{"compound": "Al2TaNbO8", "space_group": "Immm, no. 71", "method": "MACE-MPA-0 (machine-learned potential)", "shear modulus (Hill average) [GPa]": 106.2, "Young's modulus (Hill average) [GPa]": 270.4, "Poisson's ratio (Hill average)": 0.274, "longitudinal speed of sound in a polycrystal [km/s]": 7.589, "transverse speed of sound in a polycrystal [km/s]": 4.236, "elastic Debye temperature [K]": 638.0}
{"compound": "Mn3Fe3Ga2", "space_group": "C2/m, no. 12", "method": "PET-OMat-S (machine-learned potential)", "shear modulus (Hill average) [GPa]": 61.50, "Young's modulus (Hill average) [GPa]": 161.2, "Poisson's ratio (Hill average)": 0.311, "longitudinal speed of sound in a polycrystal [km/s]": 5.281, "transverse speed of sound in a polycrystal [km/s]": 2.768, "elastic Debye temperature [K]": 400.4}
{"compound": "Ga2AlN3", "space_group": "Imm2, no. 44", "method": "PBE", "shear modulus (Hill average) [GPa]": 107.8, "Young's modulus (Hill average) [GPa]": 269.4}
{"compound": "niobium iron antimonide half-Heusler", "method": "PET-OMat-S (machine-learned potential)", "shear modulus (Hill average) [GPa]": 88.34, "Young's modulus (Hill average) [GPa]": 220.2, "elastic constant C11 [GPa]": 310.3, "elastic constant C12 [GPa]": 62.21, "elastic constant C44 [GPa]": 70.20, "Poisson's ratio (Hill average)": 0.247}
{"compound": "2H-SiGe", "method": "r2SCAN", "shear modulus (Hill average) [GPa]": 63.50, "Young's modulus (Hill average) [GPa]": 152.9, "energy relative to the I-4m2 structure [meV/atom]": 21.75, "Poisson's ratio (Hill average)": 0.204, "Vickers hardness (empirical estimate) [GPa]": 9.589}
{"compound": "willemite-II trisilicon tetranitride", "space_group": "I-43d, no. 220", "method": "non-SCC DFTB (tight binding)", "shear modulus (Hill average) [GPa]": 148.1, "Young's modulus (Hill average) [GPa]": 389.0, "energy relative to the P63/m structure [meV/atom]": 18.68, "Poisson's ratio (Hill average)": 0.313, "Vickers hardness (empirical estimate) [GPa]": 22.37, "longitudinal speed of sound in a polycrystal [km/s]": 12.47, "lab value": "Si3N4 (phase not stated): Poisson's ratio 0.23 (ceramic, 298 K, pressureless sintered), Vickers hardness 1500 kgf/mm², or 14.71 GPa (ceramic), longitudinal speed of sound 11 km/s (ceramic, 298 K, hot-pressed); Si3N4 (β, P63/m): shear modulus 125 GPa (ceramic, isotropic polycrystal), Young's modulus 300 GPa (ceramic)"}
{"compound": "spinel Ge2SiN4", "method": "r2SCAN", "shear modulus (Hill average) [GPa]": 213.3, "Young's modulus (Hill average) [GPa]": 508.6, "elastic constant C11 [GPa]": 472.1, "elastic constant C12 [GPa]": 177.1, "elastic constant C44 [GPa]": 273.0}
{"compound": "copper", "method": "SevenNet-l3i5 (machine-learned potential)", "shear modulus (Hill average) [GPa]": 40.25, "Young's modulus (Hill average) [GPa]": 111.2, "elastic constant C11 [GPa]": 182.6, "elastic constant C12 [GPa]": 141.7, "elastic constant C44 [GPa]": 63.26, "Poisson's ratio (Hill average)": 0.381, "lab value": "shear modulus 45 GPa (fcc), Young's modulus 130 GPa (fcc), C11 176 GPa (fcc), C12 121 GPa (single crystal, 300 K), C44 75.4 GPa (cubic, single crystal, 298 K), Poisson's ratio 0.35 (fcc)"}
{"compound": "Sr2RuTaO6", "space_group": "P4/mmm, no. 123", "method": "MACE-MPA-0 (machine-learned potential)", "shear modulus (Hill average) [GPa]": 65.83, "Young's modulus (Hill average) [GPa]": 173.6, "elastic constant C11 [GPa]": 285.0, "elastic constant C12 [GPa]": 108.8, "elastic constant C13 [GPa]": 106.9, "elastic constant C33 [GPa]": 226.6}
{"compound": "Ag12Sn3Sb", "space_group": "Pmm2, no. 25", "method": "PET-OMat-S (machine-learned potential)", "shear modulus (Hill average) [GPa]": 16.47, "Young's modulus (Hill average) [GPa]": 46.00, "Poisson's ratio (Hill average)": 0.396, "longitudinal speed of sound in a polycrystal [km/s]": 3.192, "transverse speed of sound in a polycrystal [km/s]": 1.323, "elastic Debye temperature [K]": 165.4}
{"compound": "Ti4GeC3", "space_group": "P-43m, no. 215", "method": "GFN1-xTB (tight binding)", "shear modulus (Hill average) [GPa]": 22.25, "Young's modulus (Hill average) [GPa]": 62.43, "elastic constant C11 [GPa]": 133.1, "elastic constant C12 [GPa]": 94.34, "elastic constant C44 [GPa]": 24.40, "Poisson's ratio (Hill average)": 0.403}
{"compound": "Sb2GaP2As", "space_group": "Imm2, no. 44", "method": "PBEsol", "shear modulus (Hill average) [GPa]": 27.03, "Young's modulus (Hill average) [GPa]": 70.39}
{"compound": "BaCa2Bi2", "space_group": "P-3m1, no. 164", "method": "PET-OMat-S (machine-learned potential)", "shear modulus (Hill average) [GPa]": 14.55, "Young's modulus (Hill average) [GPa]": 36.70, "elastic constant C11 [GPa]": 45.93, "elastic constant C12 [GPa]": 20.12, "elastic constant C13 [GPa]": 17.25, "elastic constant C33 [GPa]": 33.46}
{"compound": "AuCr2GaO4", "space_group": "C2/m, no. 12", "method": "MACE-MPA-0 (machine-learned potential)", "remark": "not the ground state", "shear modulus (Hill average) [GPa]": 40.05, "Young's modulus (Hill average) [GPa]": 106.6}
{"compound": "WMoO4", "space_group": "P-6m2, no. 187", "method": "PBE+U+D3(BJ)", "remark": "doubtful", "shear modulus (Hill average) [GPa]": 56.66, "Young's modulus (Hill average) [GPa]": 144.0, "elastic constant C11 [GPa]": 493.7, "elastic constant C12 [GPa]": 173.2, "elastic constant C13 [GPa]": 9.70, "elastic constant C33 [GPa]": 56.11}
{"compound": "AuCuSn2", "space_group": "P-3m1, no. 164", "method": "PET-OMAD-S (machine-learned potential)", "shear modulus (Hill average) [GPa]": 28.22, "Young's modulus (Hill average) [GPa]": 76.22, "elastic constant C11 [GPa]": 110.9, "elastic constant C12 [GPa]": 72.55, "elastic constant C13 [GPa]": 62.44, "elastic constant C33 [GPa]": 152.0}
{"compound": "W2MoO9", "space_group": "Cmmm, no. 65", "method": "PET-OMat-S (machine-learned potential)", "shear modulus (Hill average) [GPa]": 107.5, "Young's modulus (Hill average) [GPa]": 264.6}
{"compound": "zinc-blende gallium mononitride", "space_group": "F-43m, no. 216", "method": "PBE", "shear modulus (Hill average) [GPa]": 101.2, "Young's modulus (Hill average) [GPa]": 253.5, "elastic constant C11 [GPa]": 251.6, "elastic constant C12 [GPa]": 130.8, "elastic constant C44 [GPa]": 142.9, "lab value": "C11 285 GPa (4.7 K, picosecond acoustics); GaN (F-43m): Young's modulus 293 GPa (film, Berkovich nanoindentation), C12 149 GPa (film, 515 nm, 295 K, surface Brillouin scattering), C44 157.7 GPa (film, 515 nm, 295 K, surface Brillouin scattering); GaN (P63mc): shear modulus 123 GPa (isotropic average of measured elastic constants)"}
{"compound": "Cd2SeTe", "space_group": "P3m1", "method": "MACE-MPA-0 (machine-learned potential)", "shear modulus (Hill average) [GPa]": 12.62, "Young's modulus (Hill average) [GPa]": 33.90, "elastic constant C11 [GPa]": 54.41, "elastic constant C12 [GPa]": 29.99, "elastic constant C13 [GPa]": 23.16, "elastic constant C33 [GPa]": 62.47}
{"compound": "cuprite (red copper oxide)", "method": "PBEsol", "shear modulus (Hill average) [GPa]": 5.62, "Young's modulus (Hill average) [GPa]": 16.63, "elastic constant C11 [GPa]": 140.0, "elastic constant C12 [GPa]": 125.0, "elastic constant C44 [GPa]": 4.64, "lab value": "shear modulus 10.3 GPa (Cu2O type, 293 K, Hill average from single-crystal elastic constants, ultrasonic pulse), Young's modulus 30.12 GPa, C11 121 GPa (cuprite, simple cubic, quoted earlier experiment), C12 100.3 GPa (pulse-echo), C44 12.1 GPa (pulse-echo)"}
{"compound": "In4BSb5", "space_group": "Cm", "method": "PET-OMat-S (machine-learned potential)", "shear modulus (Hill average) [GPa]": 22.27, "Young's modulus (Hill average) [GPa]": 57.04, "Poisson's ratio (Hill average)": 0.281, "Vickers hardness (empirical estimate) [GPa]": 3.363, "longitudinal speed of sound in a polycrystal [km/s]": 3.616, "transverse speed of sound in a polycrystal [km/s]": 1.997}
{"compound": "Hf4AlGeC2", "space_group": "P-6m2", "method": "PET-OMat-S (machine-learned potential)", "shear modulus (Hill average) [GPa]": 97.12, "Young's modulus (Hill average) [GPa]": 237.1, "elastic constant C11 [GPa]": 270.7, "elastic constant C12 [GPa]": 85.54, "elastic constant C13 [GPa]": 77.39, "elastic constant C33 [GPa]": 252.9}
{"compound": "Al4PAs3", "space_group": "Pmm2, no. 25", "system": "with the lattice vectors of Ga4PAs3", "method": "r2SCAN", "shear modulus (Hill average) [GPa]": 47.04, "Young's modulus (Hill average) [GPa]": 118.5, "Poisson's ratio (Hill average)": 0.259, "longitudinal speed of sound in a polycrystal [km/s]": 6.510, "transverse speed of sound in a polycrystal [km/s]": 3.712}
{"compound": "MgPd6Au", "space_group": "P4/mmm, no. 123", "method": "EAM (force field)", "shear modulus (Hill average) [GPa]": 34.64, "Young's modulus (Hill average) [GPa]": 96.53, "elastic constant C11 [GPa]": 172.9, "elastic constant C12 [GPa]": 137.1, "elastic constant C13 [GPa]": 139.7, "elastic constant C33 [GPa]": 180.9}
{"compound": "BaCdC2O6", "space_group": "R-3m, no. 166", "system": "with the lattice vectors of BaMgC2O6", "method": "PBEsol", "shear modulus (Hill average) [GPa]": 23.37, "Young's modulus (Hill average) [GPa]": 66.22, "elastic constant C11 [GPa]": 213.8, "elastic constant C12 [GPa]": 110.4, "elastic constant C13 [GPa]": 107.0}
{"compound": "AuInS2", "space_group": "P3m1, no. 156", "method": "MACE-MPA-0 (machine-learned potential)", "shear modulus (Hill average) [GPa]": 4.20, "Young's modulus (Hill average) [GPa]": 12.06, "elastic constant C11 [GPa]": 57.41, "elastic constant C12 [GPa]": 53.55, "elastic constant C13 [GPa]": 14.70, "elastic constant C33 [GPa]": 35.18}
{"compound": "α-tin(II) oxide", "space_group": "P4/nmm, no. 129", "system": "initialized in the P4/nmm phase", "method": "r2SCAN+D3(BJ)-ATM", "shear modulus (Hill average) [GPa]": 28.38, "Young's modulus (Hill average) [GPa]": 69.67, "elastic constant C11 [GPa]": 107.5, "elastic constant C12 [GPa]": 94.65, "elastic constant C13 [GPa]": 13.08, "elastic constant C33 [GPa]": 34.90}
{"compound": "Zn2SeTe", "space_group": "P-6m2, no. 187", "method": "MACE-MPA-0 (machine-learned potential)", "shear modulus (Hill average) [GPa]": 8.58, "Young's modulus (Hill average) [GPa]": 24.59, "elastic constant C11 [GPa]": 73.60, "elastic constant C12 [GPa]": 58.53, "elastic constant C13 [GPa]": 45.71, "elastic constant C33 [GPa]": 116.2}
{"compound": "rock-salt germanium carbide", "method": "GFN1-xTB (tight binding)", "shear modulus (Hill average) [GPa]": 112.5, "Young's modulus (Hill average) [GPa]": 276.3, "elastic constant C11 [GPa]": 309.1, "elastic constant C12 [GPa]": 98.94, "elastic constant C44 [GPa]": 117.8, "Poisson's ratio (Hill average)": 0.228}
{"compound": "W3MoSe5Te3", "space_group": "Pm, no. 6", "method": "MACE-MPA-0+D3(BJ) (machine-learned potential)", "shear modulus (Hill average) [GPa]": 33.52, "Young's modulus (Hill average) [GPa]": 85.55, "Poisson's ratio (Hill average)": 0.276}
{"compound": "PtAgCu2", "space_group": "Pmm2, no. 25", "method": "EAM (force field)", "shear modulus (Hill average) [GPa]": 34.24, "Young's modulus (Hill average) [GPa]": 93.87, "Poisson's ratio (Hill average)": 0.371, "longitudinal speed of sound in a polycrystal [km/s]": 3.562, "transverse speed of sound in a polycrystal [km/s]": 1.615, "elastic Debye temperature [K]": 227.1}
{"compound": "α-elemental tin", "method": "PET-MAD-S 1.6 (machine-learned potential)", "shear modulus (Hill average) [GPa]": 19.09, "Young's modulus (Hill average) [GPa]": 49.07, "elastic constant C11 [GPa]": 54.60, "elastic constant C12 [GPa]": 29.81, "elastic constant C44 [GPa]": 25.50, "Poisson's ratio (Hill average)": 0.285, "lab value": "C11 69 GPa (semiconducting form), C12 29.3 GPa (gray tin, 300 K), C44 36.2 GPa (gray tin); Sn (I41/amd): shear modulus 20.8 GPa (polycrystal, rolled), Young's modulus 49.9 GPa (cast); Sn (beta (white tin), I41/amd): Poisson's ratio 0.33"}